Simulation summary

Within PET-OMAD-S+D3(BJ) (machine-learned potential), Cs1 K1 Na2 Te2 (P4mm, No. 99) is found to have an incompressibility of 19 GPa.
C1 Fe2 (I4/mcm, No. 140) was studied in hybrid DFT (HSE06) (remark: doubtful; without LO-TO splitting), where its highest phonon wavenumber at q = 0 (without LO–TO splitting) equals 497 1/cm.
Cd1 Ga1 Ir2 (Cmmm, No. 65) was studied in DFT (r2SCAN), where its lattice constant a equals 4.293 Å, its length of lattice vector b equals 4.296 Å, its c equals 6.576 Å, its crystallographic density D_x equals 15.51 g/cm^3, its mean NN distance equals 2.647 Å and its mean Ga–neighbor distance (8 nearest neighbors) equals 2.586 Å.
Zr6SnSi (Pm-3) was studied in MS-B86bl, where its formation energy equals -0.37 eV per atom.
Na2MgHgF6 (R3) was studied in GW (G₀W₀@PBE), where its calculated minimum vertical band gap equals 6.108 eV.
Within DFT (r2SCAN), hexagonal Pd₂Ge is found to have a minimum optical phonon frequency ω_min at the Γ point (imaginary modes negative) of 54.04 1/cm.
N1 Sc1 Zr2 (Cmmm, No. 65) was studied in PET-MAD-S 1.6 (machine-learned potential), where its incompressibility equals 100 GPa.
Within r²SCAN+SOC, Si2GeSn (Cm) (-0.5% uniaxial strain along [010]) (remark: doubtful: the gap is so narrow that the bands may be crossed or inverted) is found to have a calculated minimum vertical band gap of 0.310 eV.
Na1 Rh1 Se2 (P3̄m1, No. 164) was studied in DFT-PBEsol, where its hole effective mass (harmonic mean over directions) equals 1.358 m_0, its G_Hill equals 30.33 GPa, its Young's modulus E in the Hill approximation equals 77.86 GPa, its elastic stiffness coefficient c11 equals 125.3 GPa and its elastic stiffness coefficient c12 equals 46.46 GPa.
Rh2PtCu3 (Pm) was studied in hybrid DFT (HSE06), where its density of states within about 0.4 eV of the Fermi energy equals 0.678 states/eV per atom.
Within r²SCAN+D3(BJ)-ATM+SOC, Ag1 Au3 Zn4 (R3̄m, No. 166) (strained +2.25% in shear between [0001] and [112̄0]) is found to have a density of states within about 0.2 eV of the Fermi energy of 0.233 states/eV per atom.
Within rev-vdW-DF2, S2 Se1 Sn3 Te3 (R3, No. 146) (remark: doubtful: it relaxed to a cell whose proportions differ from the given one's by over 8%) is found to have an average volume per atom of 28.1 Å3/atom.
Within hybrid DFT (HSE06), Cl1 Ga1 Hg1 (P3m1, No. 156) is found to have a calculated band gap of 1.22 eV.
Ag2 In1 Mg1 Zr8 (I4/mmm, No. 139) was studied in optB88-vdW, where its calculated band gap equals 0.00 eV.
Within hybrid DFT (HSE06), Co2 Mn1 Sn1 (Fm3̄m, No. 225) (+1.5% strain applied along the [110] axis) is found to have a calculated band gap of 0.00 eV.
Au1 Pd4 (Immm, No. 71) (+0.5% (010) biaxial strain) was studied in DFT-PBEsol, where its minimum optical phonon frequency ω_min at the Γ point (imaginary modes negative) equals 68.75 1/cm.
CaSO4 (Cmcm) was studied in hybrid DFT (HSE06), where its calculated band gap equals 7.57 eV.
Within SevenNet-l3i5 (machine-learned potential), Ge1 Li1 N1 O1 (R3m, No. 160) is found to have a minimum optical phonon frequency ω_min at the Γ point (imaginary modes negative) of 159.6 1/cm.
La3Cd2 (I4/mmm) was studied in DFT (r2SCAN), where its average volume per atom equals 31.2 Å3/atom.
Au3 Cu2 Ni6 Zn1 (C2/m, No. 12) was studied in DFT (r2SCAN) (remark: doubtful), where its average volume per atom equals 12.6 Å3/atom.
Ba1 Mo2 O4 (Imma, No. 74) was studied in r²SCAN0 (remark: doubtful: it relaxed to a cell whose proportions differ from the given one's by over 8%), where its net magnetization equals 0.00 Bohr magnetons per atom.
Cs2 Na2 Te4 Ti1 (C222, No. 21) was studied in DFT-PBEsol, where its formation energy equals -0.91 eV per atom.
Within DFT (r2SCAN), ZrCoBi (F-43m) is found to have a lattice constant a of 6.184 Å, a crystallographic density D_x of 10.09 g/cm^3, a mean NN distance of 2.678 Å and a mean Bi–neighbor distance (4 nearest neighbors) of 2.678 Å. When it is measured, a = 6.174 Å (polycrystal, X-ray diffraction).
Within hybrid DFT (HSE06), Ga1 Si2 Y1 (P4/mmm, No. 123) is found to have an average volume per atom of 18.2 Å3/atom.